Simulation summary

In experiments on InS (Pnnm), the band gap is 2.07 eV (β, orthorhombic, indirect). indium monosulfide in Pnnm was studied in DFT-HSE06, where its calculated bandgap energy equals 2.20 eV.

Within r2SCAN+rVV10 with HSE06 band edges, a film of hexagonal WC(101̄0) on trigonal Ge₂Sb₂Te₅(0001), coincidence cell 2 (remark: this method failed a lab check: a barrier's change between two metals on one substrate) is found to have a φBn of 0.121 eV and a φBp of 0.212 eV.

Within derived from HSE06 and from an estimate of the branch point (r2SCAN), Mg₃Ga₂Se₆ in C2 is found to have a shifted charge neutrality level (CNL) relative to the CBM of -0.942 eV.

the hexagonal WSe₂(0001)/orthorhombic SrZnO₂(001) interface was studied in r2SCAN+rVV10, where its work of separation per unit area equals 0.535 J/m^2, its smallest cross-interface atomic separation equals 3.00 Å and its dipole potential step across the interface equals -0.0109 eV.

Within r2SCAN+rVV10, the trigonal TiS₂(0001)/tetragonal SnO₂(101) interface is found to have a work of separation per unit area of 0.400 J/m^2, a smallest cross-interface atomic separation of 2.89 Å and a dipole potential step across the interface of -0.511 eV.

Fm-3m Au(111) on Cc Cu2GeS3(010) was studied in r2SCAN+rVV10 with HSE06 band edges (remark: this method failed a lab check: a barrier's change between two metals on one substrate), where its φBn equals 0.547 eV and its φBp equals 0.683 eV.

Within r2SCAN+rVV10, the interface between Ag(111) and Sn-terminated SrSnO₃(010) (orthorhombic perovskite type) (remark: this method failed a lab check: a work of adhesion's change between two substrates) is found to have an interface separation energy of 1.25 J/m^2, a W_adh (upper limit 2 × metal surface energy) of 1.25 J/m^2 and a Young–Dupré contact angle of 89.5 degrees.

Within r2SCAN+rVV10 with HSE06 band edges, C2/m Zn2V2O7(110) on P21/c ZrO2(110) is found to have a valence-band edge of Zn₂V₂O₇ above that of ZrO₂ of -0.278 eV and a conduction-band edge of Zn₂V₂O₇ above that of ZrO₂ of -2.03 eV.

Within r2SCAN+rVV10 with HSE06 band edges, a film of tetragonal Sn(100) on cubic CaO(100) (remark: this method failed a lab check: a barrier's change between two metals on one substrate) is found to have a φBn of 2.51 eV and a φBp of 2.81 eV.

the orthorhombic SiSe₂(110)/cubic LaAlO₃(110) interface was studied in r2SCAN+rVV10 with HSE06 band edges, where its valence-band edge of SiSe₂ above that of LaAlO₃ equals 0.694 eV and its conduction-band edge of SiSe₂ above that of LaAlO₃ equals -1.52 eV.

Within r2SCAN+rVV10, P63/mmc Sr(10-10) on F-43m InP(111)A, fit 2 (remark: this method failed a lab check: work of separation) is found to have a work of separation per unit area of 2.13 J/m^2.

R3m InSe(0001) on R-3m Bi2Se3(0001) was studied in r2SCAN+rVV10 with HSE06 band edges, where its valence-band edge of InSe above that of Bi₂Se₃ equals 0.134 eV and its conduction-band edge of InSe above that of Bi₂Se₃ equals 1.04 eV.

Within r2SCAN+rVV10 with HSE06 band edges, a film of hexagonal WN(0001) on enargite-type Cu₃PSe₄(010) (remark: this method failed a lab check: a barrier's change between two metals on one substrate) is found to have a φBn of 0.439 eV and a φBp of 0.633 eV.

NiGe on Ge(110) was studied in DFT-r2SCAN, where its interfacial energy per unit area (γ_int) equals 1.05 J/m^2.

a film of hexagonal Ti₂InN(0001) on monoclinic LaTaO₄(001) was studied in r2SCAN+rVV10 with HSE06 band edges (remark: this method failed a lab check: a barrier's change between two metals on one substrate), where its φBn equals 1.13 eV and its φBp equals 3.87 eV.

Within r2SCAN+rVV10, the trigonal Sb₂Te(0001)/fcc Rh(110) interface is found to have a work of separation per unit area of 2.82 J/m^2, a smallest cross-interface atomic separation of 2.59 Å and a contact potential difference Φ(Sb₂Te) − Φ(Rh) of -0.140 eV.

Within HSE06 + SOC, AlAs0.875Sb0.125/AlAs0.9375Sb0.0625 on GaAs(001) is found to have a conduction-band edge of AlAs₀.₉₃₇₅Sb₀.₀₆₂₅ above that of AlAs₀.₈₇₅Sb₀.₁₂₅ of 0.0232 eV, a valence-band edge of AlAs₀.₈₇₅Sb₀.₁₂₅ above that of AlAs₀.₉₃₇₅Sb₀.₀₆₂₅ of 0.131 eV, a calculated energy gap of AlAs₀.₈₇₅Sb₀.₁₂₅ of 1.62 eV and a calculated energy gap of AlAs₀.₉₃₇₅Sb₀.₀₆₂₅ of 1.78 eV.

a film of Sr₃Ta on amorphous SiO₂ was studied in r2SCAN with HSE06 band edges (remark: a learned potential made the glass; doubtful), where its φBp equals 6.51 eV.

Within r2SCAN+rVV10 with HSE06 band edges, I222 Ag2BaSnS4(010) on Pmn21 Ag3AsS4(010) is found to have a valence-band edge of Ag₂BaSnS₄ above that of Ag₃AsS₄ of 0.643 eV and a conduction-band edge of Ag₂BaSnS₄ above that of Ag₃AsS₄ of 0.375 eV.

Within r2SCAN+rVV10, monolayer Bi₂Te₃ stacked on monolayer In2Se3-oct is found to have an interlayer binding energy of 13.5 meV/Å², a vertical distance between the layers of 3.51 Å and an interlayer dipole step of -0.166 eV.

the interface between Ni(111) and PbF₂(111) (fluorite type) was studied in r2SCAN+rVV10 (remark: this method failed a lab check: a work of adhesion's change between two substrates), where its interface separation energy equals 0.840 J/m^2, its W_adh (upper limit 2 × metal surface energy) equals 0.843 J/m^2 and its Young–Dupré contact angle equals 131 degrees.

Within r2SCAN+rVV10, the hexagonal Mo₂GaC(0001)/tetragonal ZnGeP₂(101) interface (remark: this method failed a lab check: work of separation) is found to have a work of separation per unit area of 3.11 J/m^2.

the cubic SrS(100)/monoclinic As₂Se₃(010) interface was studied in r2SCAN+rVV10, where its work of separation per unit area equals 0.357 J/m^2, its smallest cross-interface atomic separation equals 3.03 Å and its dipole potential step across the interface equals -0.445 eV.

the trigonal Ag₂F(011̄1)/cubic YH₂(111) interface was studied in r2SCAN+rVV10, where its work of separation per unit area equals 2.46 J/m^2, its smallest cross-interface atomic separation equals 2.13 Å and its contact potential difference Φ(Ag₂F) − Φ(YH₂) equals 1.80 eV.

Within r2SCAN+rVV10, the hexagonal AuSn(0001)/α-Al(111) interface is found to have a smallest cross-interface atomic separation of 2.48 Å.

Within r2SCAN+rVV10 with HSE06 band edges, P63/mmc Cd(0001) on R-3m Ba3As2O8(0001) (remark: this method failed a lab check: a barrier's change between two metals on one substrate) is found to have a φBn of 2.68 eV and a φBp of 3.59 eV.

Within r2SCAN+rVV10, monolayer GaS on Ag(111) is found to have a work of adhesion W_adh for rigid separation of 0.437 J/m^2, a vertical distance between the monolayer and the surface of 2.89 Å, a work function Φ of the contact of 4.58 eV and a vacuum level shift on adding the 2D layer of -0.544 eV.

When NbSn2 (Fddd) is measured, the band gap is 0 eV (a metal, no gap). Within DFT-r2SCAN, NbSn₂ in Fddd is found to have a calculated bandgap energy of 0.00 eV.

monolayer MoSeTe stacked on monolayer WSeS was studied in r2SCAN+rVV10, where its interlayer binding energy equals 17.7 meV/Å², its vertical distance between the layers equals 3.66 Å and its interlayer dipole step equals -0.107 eV.

Within r2SCAN+rVV10, Pd3Te2 in Cmcm is found to have a volume of 19.5 Å^3/atom.

Within r2SCAN+rVV10, the hexagonal SrPd₅(101̄0)/orthorhombic Al₂TiO₅(011) interface is found to have a smallest cross-interface atomic separation of 2.10 Å and a dipole potential step across the interface of -0.443 eV.

a film of Pt₃Sc on amorphous Al₂O₃ was studied in DFT-r2SCAN (remark: a learned potential made the glass), where its electrode work function (WF) after interface cleavage equals 4.01 eV and its work of adhesion Wad for rigid separation equals 1.86 J/m^2.